| compound | space group | theory | result | expt. |
|---|---|---|---|---|
| Mo2TeSe3 | P3m1, no. 156 | hybrid DFT (HSE06) | computed minimum direct band gap 1.35 eV; computed band gap in the presence of spin-orbit coupling 1.05 eV; computed minimum direct band gap with spin-orbit coupling 1.19 eV | Mo2TeSe3 (alloy, P63/mmc): optical gap 1.42 eV (1 layer, photoluminescence peak) |
| CaLu2O4 | Pnma | r2SCAN shifted to the HSE06 gap | lowest photon energy with direct absorption coefficient α_dir ≥ 1 μm⁻¹ 5.93 eV; computed absorption onset relative to the band gap 0.58 eV; lowest photon energy with direct absorption coefficient α_dir ≥ 10 μm⁻¹ 6.28 eV; α_direct at λ = 589 nm 0.00 per μm; ideal solar conversion efficiency of a 0.5 micron thick PV cell without phonon-assisted absorption 0.0 % | - |
| Mg14HfZn | Amm2, no. 38 | DFT (r2SCAN) | Drude plasma frequency 3.84 eV; RMS Fermi velocity 5.38 ×10⁵ m/s; ρλ 20.1 ×10⁻¹⁶ Ω m²; min. plasma freq. 3.06 eV; highest plasma frequency ωp in any direction 4.23 eV; ρλ along the most favorable axis 17.1 ×10⁻¹⁶ Ω m² | - |
| CaAu2Zn2Ga | P-3m1, no. 164 | DFT (r2SCAN) | G-modulus 18.9 GPa; Young modulus 52.0 GPa; Poisson's coefficient ν 0.38; ρ 9.21 g/cm3; bulk modulus (K) 62.3 GPa; AU 1.3 | - |
| La2NiRh2 | Immm, no. 71 | DFT (r2SCAN) | G-modulus 15.4 GPa; Young modulus 43.9 GPa; Poisson's coefficient ν 0.43; ρ 8.69 g/cm3; bulk modulus (K) 99.3 GPa; AU 7.9 | - |
| Y3Ni7B2 | P6_3/mmc, no. 194 | DFT (r2SCAN) | bulk modulus B0 147 GPa | - |
| RbCrP2Se3S4 | C2, no. 5 | r2SCAN+rVV10 | heat of formation -0.6 eV/atom | - |
| Yb2OsB6 | Pbam, no. 55 | DFT (r2SCAN) | Drude plasma frequency 0.89 eV; RMS Fermi velocity 0.58 ×10⁵ m/s; ρλ 46.6 ×10⁻¹⁶ Ω m²; min. plasma freq. 0.47 eV; highest plasma frequency ωp in any direction 1.34 eV; ρλ along the most favorable axis 20.7 ×10⁻¹⁶ Ω m² | - |